First-principles data

Calculations on AlGaN2 (P3m1, No. 156) (-1% equibiaxial strain in (11-20)) with PET-MAD-S 1.6 (machine-learned potential) yield a volume per atom of 10.8 Å3/atom. With PET-OMAD-S (machine-learned potential), we obtain for PdPtTe2 (P-3m1, No. 164) (uniaxial strain ε = +1.2% along [1-100]) a strain energy of 0.448 meV/atom and an axial stress under uniaxial loading (tensile positive) of 0.652 GPa. With revPBE, we obtain for SnSi2Ge3 (P3m1, No. 156) (remark: doubtful) an elastic stiffness constant C44 of 40.27 GPa, a Poisson's ratio (Voigt–Reuss–Hill average) of 0.266, a HV (empirical estimate) of 4.869 GPa, a longitudinal wave velocity of the polycrystalline aggregate of 4.875 km/s, a speed of sound (shear waves, polycrystal) of 2.751 km/s and a Debye temperature from elastic constants of 309.5 K. Calculations on BiIn3O6 (R3, No. 146) (-2% equibiaxial strain in (11-20)) with PBEsol yield a strain energy of 7.074 meV/atom and a mean in-plane normal stress in the tension-positive convention of -4.042 GPa. Calculations on antifluorite Mg2Si with PBEsol yield a volume per atom of 21.1 Å3/atom. Experiment gives it a volume of 21.22 Å³/atom (diffraction). With GLLB-SC, we obtain for Y2CdSe4 (P-6m2, No. 187) (under an applied pressure of 1.5 GPa) a theoretical band gap of 2.08 eV. Calculations on ZnTiRh2 (Fm-3m, No. 225) with PBE yield an E_form of -0.77 eV per atom. With LDA, we obtain for Mg3CdO4 (Cm, No. 8) (under an applied pressure of 2 GPa) a hole effective mass (harmonic mean over directions) of 2.133 m_e. Calculations on Li3Pb (Fm-3m, No. 225) (at the lattice parameters of Li3Ge) with PET-OMAD-S (machine-learned potential) yield a shear modulus (VRH average) of 23.02 GPa, a Young's modulus E in the Hill approximation of 60.76 GPa, an elastic stiffness constant C11 of 68.02 GPa, an elastic stiffness constant C12 of 50.12 GPa, an elastic stiffness constant C44 of 42.43 GPa and a Poisson's ratio (Voigt–Reuss–Hill average) of 0.320. Calculations on Cu6Ir3Pt (P-6m2) (at 2 GPa) with LDA yield a density of states N(E) averaged over approximately EF ± 0.2 eV of 0.880 states/eV per atom. With PBEsol, we obtain for HfVN2 (P4/mmm, No. 123) (NM calculation) a volume per atom of 10.1 Å3/atom. Calculations on Ba3ZrTi2O9 (P4mm, No. 99) (under an applied pressure of 15 GPa) with PBEsol yield a volume per atom of 12.3 Å3/atom. Calculations on MgIr6Ga6 (P6/mmm, No. 191) (under an applied pressure of 4 GPa) with PBEsol yield a lattice parameter a of 5.363 angstrom, a lattice constant c of 8.000 angstrom, a calculated density of 13.30 g/cc, an avg. NN distance rNN of 2.532 angstrom, a min. Ir–1NN distance of 2.512 angstrom and a longest Ir bond length in the first coordination shell of 2.792 angstrom. With AM05, we obtain for Pb2SnSSe2 (Immm, No. 71) (remark: doubtful: the gap is so narrow that the bands may be crossed or inverted) a theoretical smallest direct gap of 0.110 eV. With HSEsol, we obtain for Ba2InSbO6 (P4/mmm, No. 123) (remark: doubtful: the step to a band edge, which was taken from another method's bands, may not hold here) a theoretical band gap of 1.07 eV. With PBE, we obtain for a sheet of GaP a lowest optical phonon frequency at Γ (imaginary shown as negative) of -92.21 cm-1.